Simulation summary

GGA-PBEsol gives BiScO3 (R3m, no. 160) (on the lattice of BiRuO3) a computed minimum direct energy gap of 2.874 eV. r²SCAN predicts that double perovskite Ba2YNbO6 (+1.5% biaxial strain in the (001) plane, other dimensions held) has a strain energy E_s of 6.843 meV per atom and a ⟨σ_∥⟩ (tension positive) of 5.044 GPa. GGA-PBE gives InAuSb2 (P3m1, no. 156) a N(E) within ~0.2 eV of E_F of 0.588 states/eV per atom and an average Fermi velocity of 5.946 10⁵ m/s. In the lab, WP (Pnma) shows a volume of 14.39 Å³/atom (diffraction). LDA predicts that WP (P-6m2) has an atomic volume of 14.1 Å³ per atom.